r2SCAN gives RbK4AuP2 in R-3m, rhombohedral (remark: without LO-TO splitting) a highest-frequency Γ mode without LO–TO splitting of 307 1/cm. PET-MAD-S 1.6 (machine-learned potential) predicts that MgAg2SiSe4 in Pmn2_1, orthorhombic (remark: without LO-TO splitting) has a highest-frequency Γ mode without LO–TO splitting of 421 1/cm. HISS predicts that ZrSnO4 in Cmmm, orthorhombic (at 2 GPa) (remark: without LO-TO splitting) has a highest-frequency Γ mode without LO–TO splitting of 816 1/cm. r2SCAN gives Ta2VCo2Ru in C2/m (remark: without LO-TO splitting) a highest-frequency Γ mode without LO–TO splitting of 337 1/cm. optB88-vdW predicts that Sn2SiGe3 in P3m1, trigonal (remark: without LO-TO splitting) has a highest-frequency Γ mode without LO–TO splitting of 323 1/cm. vdW-DF2 predicts that PF5 in P63/mmc (at 1 GPa) (remark: without LO-TO splitting) has a highest-frequency Γ mode without LO–TO splitting of 896 1/cm. r2SCAN gives Cd3Mg2SSe4 in R3m (remark: without LO-TO splitting) a highest-frequency Γ mode without LO–TO splitting of 314 1/cm. HSE12s gives Pt3Ag2Cu in P-3m1, trigonal (remark: without LO-TO splitting) a highest-frequency Γ mode without LO–TO splitting of 225 1/cm. vdW-DF3-opt1 predicts that Ta3W2V in P4/mmm, tetragonal (remark: without LO-TO splitting) has a highest-frequency Γ mode without LO–TO splitting of 242 1/cm. PET-OMAD-S+D3(BJ) (machine-learned potential) gives tetrabromosilane (SiBr4) in I-42m, tetragonal (remark: without LO-TO splitting) a highest-frequency Γ mode without LO–TO splitting of 468 1/cm. r2SCAN gives C40 chromium disilicide in P6_222, hexagonal (at 10 GPa) (remark: without LO-TO splitting) a highest-frequency Γ mode without LO–TO splitting of 523 1/cm. As measured, CrSi2 (P6222) has a highest zone-centre phonon of 456 cm⁻¹ (the highest Raman-active mode, at 295 K, by Raman spectroscopy, on a single crystal). HSE06 predicts that HfRhCuAl in F-43m, cubic (remark: without LO-TO splitting) has a highest-frequency Γ mode without LO–TO splitting of 254 1/cm. PBEsol predicts that CsKCdO2 in C2/m, monoclinic (remark: without LO-TO splitting) has a highest-frequency Γ mode without LO–TO splitting of 431 1/cm. optPBE-vdW gives NbPt3 in Pm-3m, cubic (remark: without LO-TO splitting) a highest-frequency Γ mode without LO–TO splitting of 158 1/cm. PBEsol gives LiScNiPb in F-43m, cubic (remark: without LO-TO splitting) a highest-frequency Γ mode without LO–TO splitting of 388 1/cm. PET-OMat-S (machine-learned potential) gives PbGeSi in C2/m, monoclinic (remark: without LO-TO splitting) a highest-frequency Γ mode without LO–TO splitting of 387 1/cm. PBEsol predicts that ordered AlP0.8Sb0.2 in Imm2, orthorhombic (remark: without LO-TO splitting) has a highest-frequency Γ mode without LO–TO splitting of 437 1/cm. r2SCAN gives In5GaP6 in P31m, trigonal (remark: without LO-TO splitting) a highest-frequency Γ mode without LO–TO splitting of 350 1/cm. HSE06 gives BeZn4S3Te2 in R3m (+1% biaxial strain in the (10-10) plane) (remark: without LO-TO splitting) a highest-frequency Γ mode without LO–TO splitting of 511 1/cm. PBEsol predicts that Cd4MgZnSe5Te in Cm, monoclinic (-1% biaxial strain in the (001) plane) (remark: without LO-TO splitting) has a highest-frequency Γ mode without LO–TO splitting of 297 1/cm. PBEsol predicts that NaAgBr2 in R-3m, rhombohedral (remark: without LO-TO splitting) has a highest-frequency Γ mode without LO–TO splitting of 157 1/cm. PET-OMAD-S (machine-learned potential) gives Cu2HgSiS4 in I-42m, tetragonal (remark: without LO-TO splitting) a highest-frequency Γ mode without LO–TO splitting of 503 1/cm. PET-MAD-S 1.6 (machine-learned potential) predicts that In3BP2Sb2 in Pmm2, orthorhombic (remark: without LO-TO splitting) has a highest-frequency Γ mode without LO–TO splitting of 494 1/cm. HSE12 gives CsAgHfF6 in P312, trigonal (+6.75% shear strain between [1-100] and [11-20]) (remark: without LO-TO splitting) a highest-frequency Γ mode without LO–TO splitting of 581 1/cm.